Calculated properties

Cs2K2Na4TeSe3 [Pm]
functional: PBEsol
calculated electronic band gap: 1.80 eV

SrSnO3 (strontium tin oxide) [No. 74]
functional: DD-RSH-CAM
calculated width of the largest electronic gap close to E_F: 4.586 eV
calculated energy separation between the highest filled and lowest empty states: 4.586 eV
experimental value: SrSnO3 (Pnma): band gap 4.1 eV